Formula  Symmetry  Functional  Remark  Mean atomic volume [Å³ per atom]  experimental value
cubic Ga4Co8Nb3Ta  Pm-3m, #221  PBEsol  -  12.7  -
Ba2Mn2As2N  C2/m  PBEsol  -  20.0  -
LiFe3C  Pm-3m  PBEsol  -  10.4  -
K2LiGaAs2  Cmce  MACE-MPA-0 (machine-learned potential)  -  25.4  volume = 24.63 Å³/atom (diffraction)
rhombohedral Zn6NiIrBa2  R-3m, #166  PBEsol  -  20.8  -
orthorhombic SnAuBa  Imm2, #44  PET-OMat-S (machine-learned potential)  -  30.2  -
Rb2PdH2  I4/mmm  r2SCAN  -  23.7  -
monoclinic SnZrSe4  P21/m, #11  r2SCAN+D3(BJ)  -  26.1  -
trigonal barium cuprate  P3121, #152  PBEsol  -  15.8  -
monoclinic AgNa3Ra2Si2S8  P2, #3  PET-MAD-S 1.6 (machine-learned potential)  -  25.2  -
tetragonal Au4Ta  I4/mmm, #139  EAM (force field)  doubtful: it relaxed to a cell whose proportions differ from the given one's by over 8%  17.4  -
trigonal Fe2RuCaBa2O9  P-3m1, #164  r2SCAN  -  12.2  -
Na2BeGeSe4  I-4  MACE-MPA-0+D3(BJ) (machine-learned potential)  -  23.1  -
rhombohedral Ni7Ta6  R-3m, #166  EAM (force field)  -  13.6  -
monoclinic Hg7Cd5S10Se2  Pm, #6  Stillinger-Weber (force field)  -  25.5  -
Co4RhNiAl6  Imm2  HSE06  doubtful  12.1  -
Ba2PdSn6  P-3m1  r2SCAN+SOC  -  29.2  -
LuCuPbSe3  Cmcm  PET-OMat-S (machine-learned potential)  -  23.8  -
monoclinic CaKBrI2  P21/m, #11  HSE06  doubtful: it relaxed to a cell whose proportions differ from the given one's by over 8%  44.1  -
triclinic BaSbH  P1, #1  r2SCAN  -  29.2  -
orthorhombic Ca2Cs2H2ClF3  Fmmm, #69  HSE06  -  21.5  -
monoclinic GaFe5  C2/m, #12  PBEsol  -  11.3  -
Mo4ReS9Te  Cm  HSE06+D3(BJ)  -  17.3  -
orthorhombic Zn6Hg4Cd2Te3Se9  Fmm2, #42  MACE-MPA-0 (machine-learned potential)  -  28.5  -
tetragonal NiRhLaP2  P4/nmm, #129  r2SCAN+rVV10  -  15.9  -
cubic YCaCu3S4  P-43m, #215  r2SCAN  -  22.3  -
hexagonal Sn3Rh2RuMg3  P-62m, #189  r2SCAN  -  17.9  -
tetragonal Ni6GeTe2  I4mm, #107  PBEsol  -  14.1  -
monoclinic MoTaSe4  Pm, #6  r2SCAN+D3(BJ)  -  21.1  -
CdHg2Zn2Se5  R3m  HSE06  -  26.8  -
monoclinic Ir2Cu2Ag2Ni  Cm, #8  PBEsol  -  13.5  -
hexagonal Au3La  P63/mmc, #194  r2SCAN+SOC  -  22.6  -